Computed values

The (100) surface plane of ordered Sn0.5Si0.5O2 [P-421m] (4.5 Å thick film) was studied in PBEsol+D3(BJ) (remark: doubtful: it includes the strain energy of another functional's geometry), where its γ_surf equals 1.0 J/m^2.
Within DFT-PBE, the (10-10) surface plane of ZrV2N3 [P-3m1] (5.2 Å thick film) (remark: doubtful: it includes the strain energy of another functional's geometry) is found to have a γ_surf of 2.0 J/m^2.
Within DFT-PBEsol, the (010) surface plane of TaNbAsP [Imm2] (5.1 Å thick film) (remark: doubtful: it includes the strain energy of another functional's geometry) is found to have a γ_surf of 2.8 J/m^2.
V_N (q = 0) (site 3 of 4) in alpha-Ge3N4 (28-atom host supercell, N-rich regime) was studied in DFT-PBEsol, where its defect formation energy equals 2.6 eV.
Within MEAM (force field), the (10-10) surface plane of FePd [R-3m] (4.6 Å thick film) is found to have a γ_surf of 2.0 J/m^2.
Within DFT-PBEsol, Ga substituting for Si in YScSi2O7 [C2] (1 in 6) is found to have a total magnetic moment per cell of 1 Bohr magnetons and a maximum site-projected spin moment of 0.284 Bohr magnetons.
YScTaNbO8 [P2] was studied in SevenNet-0 (machine-learned potential) (remark: doubtful: the cell and its end members may not have kept one structure), where its alloy formation enthalpy from the P2 parent compounds YScNb2O8 and YScTa2O8 equals -0.715 meV/atom.
Within DFT-PBE, Bi_Ta in HfTa2Nb4N7 [C2/m] (1 out of 6) is found to have a DOS within ~0.4 eV of EF of 0.345 states/eV per atom.
rutile-type SiO2 was studied in HSE06@PBE, where its calculated largest energy gap near the Fermi level equals 7.520 eV and its calculated energy separation between the highest filled and lowest empty states equals 7.520 eV. When it is measured, the optical gap is 8.75 eV (single crystal, 290 K, optical absorption threshold).
The (110) surface of C [Fd-3m] (6.3 Å film, hydrogen-capped) was studied in non-SCC DFTB+LJ (tight binding), where its calculated bandgap energy equals 8.6 eV. In the lab, C (diamond, Fd-3m) shows a band gap of 5.45 eV (undoped).
A neutral Al-on-Ru antisite in RuAl2 [I4/mmm] (27-atom cell, Al-rich) was studied in DFT-PBEsol (remark: doubtful: it includes the strain energy of another functional's geometry), where its defect formation energy equals 0.5 eV.
Within DFT-PBEsol, a sheet of FePTe3 [C2/m] (2 layers) (remark: doubtful) is found to have a calculated bandgap energy of 0.0 eV.
Bi_Te (q = 0) (site 3 of 6) in Bi5SbTe9 [Cm] (30-atom supercell) was studied in PBE+D3(BJ), where its average outward displacement of the defect's nearest neighbors equals -0.062 Å and its largest displacement of a host atom equals 0.076 Å.
The (100) surface plane of AgBiOTe [P4/nmm] (4.1 Å thick film) was studied in DFT-PBEsol, where its ⟨dNN⟩ equals 2.406 Å, its film thickness (nucleus to nucleus) equals 2.395 Å and its shortest interatomic contact equals 2.102 Å.
Within DFT-PBEsol, the (110) surface plane of ordered Zr0.5Ti0.5O2 [Pmc21] (10.7 Å thick film) is found to have an E_vac − E_CBM of 4.2 eV.
rock salt SnTe was studied in DFT-PBEsol, where its polycrystalline P-wave velocity equals 3.641 km/s, its vt (polycrystal) equals 2.144 km/s and its Debye temperature derived from elastic moduli equals 224.9 K. As measured, it has a longitudinal speed of sound of 3.25 km/s (ultrasonic pulse echo), a transverse speed of sound of 1838 m/s, or 1.838 km/s and a Debye temperature of 175 K (cubic NaCl, calorimetric, three-dimensional Debye fit, 50 K to room temperature).
Within LAK, an isolated sheet of GeSb2STe3 [R3m] (1-layer slab) (remark: doubtful) is found to have an ionization potential of 4.9 eV.
TaIrSi [Pnma] was studied in optB88-vdW, where its DOS within ~0.4 eV of EF equals 0.311 states/eV per atom.
Within DFT (LDA), an isolated sheet of WSeS [C2/m] (3-layer slab) is found to have an ionization potential of 5.2 eV.
Within rev-vdW-DF2, the (010) surface of Ga3AlN3P [Cm] (6.7 Å film) is found to have an E_vac − E_CBM of 4.0 eV.
The (110) surface plane of Rb2SiF6 [Fm-3m] (6.1 Å thick film) was studied in DFT-PBE, where its γ_surf equals 0.2 J/m^2.
A sheet of Ge2Sc2Se5 [P-3m1] (1 layer) was studied in rev-vdW-DF2, where its ⟨dNN⟩ equals 2.720 Å, its thickness d from the bottommost to the topmost atom equals 12.82 Å and its cell length a equals 3.917 Å.
Within DFT-PBE, In substituting for Al in CoAl [P4/mmm] (under -2% of biaxial strain in the (001) plane, 1 in 16) is found to have a spin polarisation in the vicinity of the Fermi level of 6.13 %, a total magnetic moment per cell of 1.514 Bohr magnetons and a maximum site-projected spin moment of 0.115 Bohr magnetons.
I substituting for Te (site 2 of 2) in Sn2SSeTe2 [P3m1] (1 in 8) was studied in PBE+D3(BJ), where its DOS within ~0.4 eV of EF equals 0.351 states/eV per atom.
Within DFT-PBEsol, a film, in (111) orientation, of TiCo3 (≈8 Å thick, Co → Al substitution at the outermost Co sites) is found to have an electron work function of 4.1 eV.
LuScSiGeO7 [P1] was studied in DFT (LDA), where its calculated bandgap energy equals 4.5 eV.
The (11-20) surface plane of GaAlNAs [P3m1] (7.1 Å thick film) was studied in DFT-PBEsol, where its ionization potential equals 5.0 eV.
Within PW91, V_O (q = 0) in hexagonal GeO2 (27-atom host supercell, O-rich regime) (remark: doubtful: it includes the strain energy of another functional's geometry) is found to have a defect formation energy of 2.8 eV.
Within DFT (LDA), As substituting for Se in Hg3SeTe2 [P3m1] (1 in 4) is found to have a cell length a of 4.451 Å, a unit-cell edge length c of 11.03 Å, an average bond length at the dopant site (4 nearest neighbors) of 2.553 Å and a ΔV_atom/V_atom of -0.758 %.
Within rSCAN, V_Te (q = 0) in ordered HgSe0.5Te0.5 [R3m] (28-atom supercell) is found to have a calculated largest energy gap near the Fermi level of 0.312 eV and a calculated energy separation between the highest filled and lowest empty states of 0.140 eV.
The (11-20) surface plane of WAlN2 [P3m1] (7.4 Å thick film) was studied in DFT-PBEsol, where its DOS within ~0.2 eV of EF equals 0.178 states/eV per atom.
The (10-11) surface of dhcp Al [P63/mmc] (7.8 Å film) was studied in DFT-PBE, where its γ_surf equals 0.9 J/m^2. As measured, Al (Fm-3m) has a mean surface energy of 0.98 J/m² (solid-vapor surface).